{"compound": "Hf2Ba3O7", "space_group": "#139", "method": "r²SCAN", "remark": "without LO-TO splitting", "top zone-centre optical mode [cm-1]": 673}
{"compound": "BaBPO5", "space_group": "P3221", "method": "PBE0", "remark": "without LO-TO splitting", "top zone-centre optical mode [cm-1]": 1209}
{"compound": "Hf3CeO8", "space_group": "#1", "method": "r²SCAN", "remark": "without LO-TO splitting", "top zone-centre optical mode [cm-1]": 714}
{"compound": "olivine lithium nickel phosphate", "method": "r²SCAN+U", "remark": "without LO-TO splitting", "top zone-centre optical mode [cm-1]": 1139}
{"compound": "garnet-type Ca3Ga2Ge3O12", "method": "r²SCANh", "remark": "without LO-TO splitting", "top zone-centre optical mode [cm-1]": 846}
{"compound": "t-lanthanum vanadate", "experiment": "LaVO4 (P21/c): highest zone-centre phonon 882 cm⁻¹ (single crystal, polarized Raman)", "method": "HSE", "remark": "without LO-TO splitting", "top zone-centre optical mode [cm-1]": 909}
{"compound": "α-sodium monouranate", "method": "r²SCAN", "remark": "without LO-TO splitting", "top zone-centre optical mode [cm-1]": 760}
{"compound": "V4Sr4O11", "space_group": "#65", "method": "r²SCAN+U", "remark": "relaxed again into space group C2/m; without LO-TO splitting", "top zone-centre optical mode [cm-1]": 791}
{"compound": "Ca3MgSe4", "space_group": "P4/mmm", "method": "HSEsol", "remark": "without LO-TO splitting", "top zone-centre optical mode [cm-1]": 240}
{"compound": "HgAg4Ge2S7", "space_group": "#9", "method": "r²SCAN", "remark": "without LO-TO splitting", "top zone-centre optical mode [cm-1]": 413}
{"compound": "Mg2SnGeP4", "space_group": "I-4", "method": "r²SCAN", "remark": "without LO-TO splitting", "top zone-centre optical mode [cm-1]": 381}
{"compound": "MnBaTeO6", "space_group": "#149", "method": "r²SCAN", "remark": "without LO-TO splitting", "top zone-centre optical mode [cm-1]": 694}
{"compound": "Sc2Zr5O13", "space_group": "R3", "method": "r²SCAN", "remark": "without LO-TO splitting", "top zone-centre optical mode [cm-1]": 753}
{"compound": "GaSc3O6", "space_group": "#148", "method": "r²SCANh", "remark": "without LO-TO splitting", "top zone-centre optical mode [cm-1]": 705}
{"compound": "Ba2O5S", "space_group": "#12", "method": "r²SCAN0", "remark": "without LO-TO splitting", "top zone-centre optical mode [cm-1]": 1195}
{"compound": "post-perovskite Fe2O3", "space_group": "Cmcm", "experiment": "Fe2O3 (corundum-type alpha, R-3c): highest zone-centre phonon 614 cm⁻¹ (powder, Raman)", "method": "r²SCAN+U", "remark": "without LO-TO splitting", "top zone-centre optical mode [cm-1]": 625}